At the GW (G0W0 from PBE) level, cuprous oxide in Pn-3m, no. 224 (remark: doubtful: the result may have an error that comes from the set-up or the analysis) shows a theoretical Eg^dir of 0.803 eV. Experimentally, it has a band gap of 2.1 eV (298 K).
At the HSE06@PBE level, AsI3 in R-3 shows a theoretical Eg^dir of 2.905 eV.
According to GW (G0W0 from PBE), potassium telluride in Fm-3m, no. 225 has a theoretical Eg^dir of 4.048 eV.
According to HSE06, h-boron nitride in P6_3/mmc, no. 194 has a theoretical Eg^dir of 4.826 eV. In experiments on BN (hexagonal (layered), P63/mmc), the smallest direct gap is 6.42 eV (film, 300 K, photocurrent excitation spectroscopy).
At the HSE06@PBE level, rutile-type silica (at 6 GPa) shows a theoretical Eg^dir of 7.871 eV. Measurements on SiO2 (P42/mnm) at ambient pressure find an optical gap of 8.75 eV (single crystal, 290 K, optical absorption threshold).
At the HSE06 level, cubic barium titanate shows a theoretical Eg^dir of 3.149 eV. In the lab, it shows a band gap of 3.41 eV (thermal gap from high-temperature equilibrium conductivity (above 600 C), conductivity minimum vs PO2).
At the HSE06@PBE level, strontium hafnate in Imma, no. 74 (-3% biaxial strain in the (001) plane) shows a theoretical Eg^dir of 5.650 eV. Experiment gives SrHfO3 (Pnma) a band gap of 6.1 eV (film, spectroscopic ellipsometry).
According to GW (G0W0 from PBE), In2AlSb3 in P3m1 has a theoretical Eg^dir of 0.745 eV.
According to PBE0@PBE, AuRbSe in Cmcm, no. 63 (+1.5% shear strain between [001] and [010]) has a theoretical Eg^dir of 3.513 eV.
According to HSE06@PBE, MgCd2O3 in P-3m1 (-1% biaxial strain in the (0001) plane) has a theoretical Eg^dir of 1.892 eV.
According to GW (G0W0 from PBEsol), AlCu2O4Sc in P-3m1, no. 164 (on the lattice of Cu2GaAlO4) has a theoretical Eg^dir of 3.227 eV.
According to PBEsol, Hf2O8TiZr in P2, no. 3 (-1% biaxial strain in the (001) plane) has a theoretical Eg^dir of 3.149 eV.
At the LDA level, zinc indium telluride in I-4, no. 82 (at 6 GPa) shows a theoretical Eg^dir of 0.548 eV. Measurements on ZnIn2Te4 (I-4) at ambient pressure find a smallest direct gap of 1.87 eV (reflectivity).
At the HSE06@PBE level, NaNbO6PbZr in F-43m, no. 216 shows a theoretical Eg^dir of 4.493 eV.
At the HSE06@PBE level, CdSnO3 in C2/m (+1% biaxial strain in the (010) plane) shows a theoretical Eg^dir of 1.997 eV. As measured, unstrained CdSnO3 (Pnma) has a band gap of 3.0 eV (powder).
According to PBE0@PBE, CdO5Sn2 in Cmcm, no. 63 has a theoretical Eg^dir of 2.634 eV.
According to PBE, an ultrathin sheet of B3NP2 has a theoretical Eg^dir of 0.909 eV.
At the optB88-vdW level, GeO6Si2 in C222, no. 21 (+2.25% biaxial strain in the (001) plane) shows a theoretical Eg^dir of 4.616 eV.
According to GW (G0W0 from PBE), ordered Zr0.5Hf0.5O2 in Cmmm, no. 65 has a theoretical Eg^dir of 5.275 eV.
At the GW (G0W0 from PBE) level, gallium nitride in P6_3/mmc, no. 194 shows a theoretical Eg^dir of 2.797 eV. In the lab, GaN (P63mc) shows a band gap of 3.39 eV (300 K).
At the HSEsol level, Ge2Se3Sn4Te3 in P3m1, no. 156 (+2.25% shear strain between [0001] and [11-20]) (remark: doubtful: the gap is so narrow that the bands may be crossed or inverted) shows a theoretical Eg^dir of 0.112 eV.
According to HSE06@PBE, AlGa5In2N8 in P3m1, no. 156 has a theoretical Eg^dir of 1.565 eV.
At the HSE06@PBE level, AlBIn4N6 in P3m1, no. 156 shows a theoretical Eg^dir of 1.073 eV.
At the r²SCAN level, an ultrathin sheet of PtS3Se3Ti2 shows a theoretical Eg^dir of 0.401 eV.
According to GFN1-xTB (tight binding), ordered Zr0.25Ti0.75O2 in P-4m2, no. 115 (-3% uniaxial strain along [001]) has a theoretical Eg^dir of 1.613 eV.
At the HSE06@PBE level, ordered Ta1.5Nb0.5O5 in Pm, no. 6 shows a theoretical Eg^dir of 4.340 eV.
At the PBE level, ordered GaSb0.75As0.25 in Cm, no. 8 (-1% biaxial strain in the (001) plane) (remark: doubtful: the gap is so narrow that the bands may be crossed or inverted) shows a theoretical Eg^dir of 0.064 eV. When unstrained GaSb0.75As0.25 (alloy, F-43m) is measured, the band gap is 0.68 eV (polycrystal, 300 K, optical).
At the PBE level, zinc-blende ScN in F-43m shows a theoretical Eg^dir of 2.417 eV. Measurements on ScN (rock-salt, Fm-3m) find a smallest direct gap of 2.1 eV.
According to PBE0, FeNa2O3 in Cmc2_1, no. 36 (+1% biaxial strain in the (001) plane, other dimensions held) (remark: doubtful: the step to a band edge, which was taken from another method's bands, may not hold here) has a theoretical Eg^dir of 2.964 eV.
At the PBE0 level, sphalerite zinc selenide shows a theoretical Eg^dir of 3.165 eV. When it is measured, the band gap is 2.7 eV (zincblende, 298 K).
At the HSE06@PBE level, wurtzite zinc telluride shows a theoretical Eg^dir of 2.115 eV. When ZnTe (P63mc) is measured, the band gap is 2.3 eV (nanostructure, micro-photoluminescence of single nanowires at room temperature).
At the PBE+D3 level, In5P4As in R3m (+3% biaxial strain in the (0001) plane) (remark: doubtful: the gap is so narrow that the bands may be crossed or inverted) shows a theoretical Eg^dir of 0.138 eV.